Computed values

At the r²SCAN+rVV10 level, the (110) surface of LiZrPtGa [F-43m] (8.9 Å film) shows a surface formation energy of 1.90 J m-2. According to DFT-LDA, TlCuS [P4/nmm] (remark: without LO-TO splitting) has a highest-frequency Γ mode without LO–TO splitting of 279 1/cm. According to GGA-PBEsol, a neutral C vacancy (site 2 of 3) in Zr₆C₅O [#12] (36-atom supercell, referenced to the pure elements) has a formation enthalpy of 1.48 eV. In experiments on undoped MgGeO3 (Pbca), the optical gap is 5.68 eV (polycrystal, 295 K, diffuse reflectance). At the HSE level, P at the Mg position in post-perovskite MgGeO₃ [#63] (1 out of 6) (remark: doubtful) shows a computed largest E_g near the Fermi energy of 1.223 eV. At the rev-vdW-DF2 level, Ru₄SeCl₉Br₂ [#25] (large pair separation) shows an average DOS within approximately ±0.4 eV of the Fermi level of 0.670 states/eV per atom. According to HSE, Sr₂Ag₂Ga [#15] has an average DOS within approximately ±0.2 eV of the Fermi level of 0.513 states/eV per atom. According to WC, the (110) surface of Ta2WMn [P4/mmm] (11.0 Å film) (remark: doubtful: it includes the strain energy of another functional's geometry) has a surface formation energy of 3.16 J m-2. According to rVV10, BaIrCu [#12] (remark: doubtful: it includes the strain energy of another functional's geometry) has an E_f of -0.16 eV atom⁻¹.